First-principles data

Q: What does r²SCAN+U+rVV10 give for MnClF (Pmn2₁)?
A: The maximum altermagnetic spin splitting is 0.27 eV, the average altermagnetic spin splitting is 0.054 eV and the energy of the lowest non-altermagnetic order relative to the lowest altermagnetic order is 3.6 meV per magnetic atom.

Q: What does r²SCAN+rVV10 give for BiPt₂TeBr₂ (Pmmm)?
A: The theoretical density is 8.88 g/cm^3, the decomposition energy (negative if stable) is 109 meV/atom, the atomisation energy per atom is 3.78 eV per atom and the density of states at the Fermi energy is 0.16 per eV per atom.

Q: What does r²SCAN give for Ti2NiBe3 (R-3m)?
A: The E_f is -0.32 eV per atom.

Q: What does r²SCAN+U give for BaFeSiO₄ (P2₁)?
A: The theoretical density is 4.45 g/cm^3 and the decomposition energy (negative if stable) is 23 meV/atom.

Q: What does PBE give for Ta₅CoGe₂ (I4/mcm)?
A: The volume per atom is 16.3 Å^3/atom.

Q: What does r²SCAN+rVV10 give for K₃BiTe₃ (P2₁3)?
A: The theoretical band gap is 1.75 eV.

Q: What does r²SCANh give for Hg2Te2O7 (Imm2)?
A: The theoretical band gap is 1.33 eV.

Q: What does PBE give for RbAuO (Cmcm)?
A: The theoretical smallest direct band-gap energy E_g,dir is 1.74 eV.

Task: estimate the r²SCAN result for Tl4Cu3F12 (R-3).
Answer: E_f -1.89 eV per atom

Task: estimate the r²SCAN+U result for RbFe2O4 (P6322).
Answer: E_f -1.52 eV per atom

Q: What does PBE give for Au₂MnSn (Fm3̄m)?
A: The largest atom-resolved magnetic moment is 4.06 μ_B, the volume magnetization μ_0M is 0.64 T, the absolute DOS spin polarization at E_F is 43 % and the energy advantage of parallel spin alignment over the best alternative arrangement is 58 meV per magnetic atom.

Q: What does PBE give for LiHoAs₂ (P4/nmm)?
A: The E_f is -0.99 eV per atom.

Task: estimate the r²SCAN result for CaCuHgF₇ (R3̄).
Answer: magnetic moment per atom 0.00 μB per atom

Task: estimate the r²SCAN result for SrCeSc₂O₆ (Pmc2₁).
Answer: E_f -3.64 eV per atom

Q: What does HSE06 give for Li₂Ba₂WO₆ (R3̄m)?
A: The magnetic moment per atom is 0.00 μB per atom.

Q: What does r²SCAN+rVV10 give for K₃AgAu₂Bi₂ (Pm)?
A: The magnetic moment per atom is 0.00 μB per atom.

Task: estimate the r²SCAN result for TiCrSi (P4/nmm).
Answer: theoretical band gap 0.00 eV

Task: estimate the r²SCAN+U result for SrLaCuFeO₅ (Pmm2).
Answer: magnetic moment per atom 0.00 μB per atom

Task: estimate the r²SCAN result for double perovskite La₂MgZrO₆.
Answer: volume per atom 13.3 Å^3/atom

Q: What does r²SCAN give for SrIr₂ (P6₃/mmc)?
A: The B_0 is 161 GPa, the shear modulus μ is 62 GPa and the Young's modulus (Y) is 166 GPa.
Experiment gives SrIr2 (cubic Laves phase C15 (MgCu2 type), Fd-3m) a bulk modulus of 148.7 GPa.

Task: estimate the r²SCAN result for RbK3O2 (P4/nmm).
Answer: r2SCAN electronic dielectric constant 3.03

Task: estimate the r²SCAN+U result for Cu₄VSeCl₆ (F4̄3m).
Answer: shear modulus μ 12 GPa and Young's modulus (Y) 34 GPa

Q: What does r²SCAN give for LiGdS₂ (R3̄m)?
A: The shear modulus μ is 29 GPa and the Young's modulus (Y) is 72 GPa.

Task: estimate the HSE06 result for RbMgAlF₆ (P4mm).
Answer: volume per atom 14.2 Å^3/atom